Calculated properties

In experiments on AgYbGe (P-62m), the C33 is 39.7 GPa (hexagonal, single crystal, 4.2 K, zero field, ultrasonic phase comparison), the C44 is 34.4 GPa (single crystal, 4.2 K, zero magnetic field, ultrasonic phase comparison) and the C66 is 25 GPa (hexagonal, single crystal, 4.2 K, zero field, ultrasonic phase comparison).
Q: What does r2SCAN+D3 give for AgYbGe in P-62m?
A: The elastic constant C33 is 112 GPa, the elastic constant C44 is 57.6 GPa and the elastic constant C66 is 31.8 GPa.

In experiments on CuGaS2 (I-42d), the bulk modulus is 96 GPa (chalcopyrite).
Q: What does RPBE, under hydrostatic pressure give for chalcopyrite copper gallium disulfide?
A: The bulk modulus is 66 GPa.

As measured, SrWO4 (I41/a) has a formation enthalpy of -1639 kJ/mol (298 K, Barin's thermochemical tables).
Task: estimate the r2SCAN+D4 result for scheelite strontium tungsten oxide in I4₁/a.
Answer: energy of formation -2.92 eV per atom

Experimentally, Sr2(VO)3(SeO3)5 (Pnma) has a = 16.921, b = 10.644, c = 9.059 Å (293 K, diffraction, on the paper's own axes).
Q: What does r2SCAN+rVV10 give for Sr2(VO)3(SeO3)5 in Pnma?
A: The lattice constant a is 16.560 Å, the lattice constant b is 10.617 Å and the lattice constant c is 9.010 Å.